low quartz (silicon(IV) oxide), [0001] axis strained uniaxially by +1.2% / GGA-PBEsol / cell length a: 4.954 angstrom / unit-cell parameter c: 5.519 angstrom / theoretical density: 2.551 g/cm³ / nearest-neighbor distance averaged over all atoms: 1.621 angstrom / distance from silicon to the closest atom in its first coordination shell: 1.621 angstrom / distance from Si to its farthest first-shell neighbor: 1.625 angstrom; vs experiment: unstrained SiO2 (P3221): a = 4.914, c = 5.405 Å (298 K, diffraction); unstrained SiO2 (α-quartz (low quartz), P3121): density 2.65 g/cm³
AlTi2C MAX phase, +0.75% isotropic strain within the (0001) plane / GGA-PBEsol / cell length a: 3.061 angstrom / unit-cell parameter c: 13.59 angstrom / theoretical density: 4.058 g/cm³ / nearest-neighbor distance averaged over all atoms: 2.292 angstrom / distance from aluminum to the closest atom in its first coordination shell: 2.876 angstrom / distance from Al to its farthest first-shell neighbor: 3.061 angstrom; vs experiment: unstrained AlTi2C (P63/mmc): a = 3.056, c = 13.623 Å, density 4 g/cm³ (polycrystal, 298 K)